Calculated properties

DFT-PBEsol predicts that CuSn2 (I4/mmm) has a volume of 20.9 Å³ per atom.
Measurements on CSi (F-43m) at ambient pressure find a volume of 10.35 Å³/atom (diffraction). GFN1-xTB (tight binding) predicts that 3C-CSi (pressure: 10 GPa) has a volume of 10.8 Å³ per atom.
WC gives AlCo<sub>2</sub>Ta (P4/mmm) a density of states within about 0.2 eV of the Fermi level of 0.721 states/eV per atom and a mean Fermi velocity of 3.738 10⁵ m/s.
CHGNet 0.3.0 (machine-learned potential) predicts that ordered Sc<sub>0.5</sub>Ga<sub>0.25</sub>Al<sub>0.25</sub>N (P3m1) has a volume of 12.8 Å³ per atom.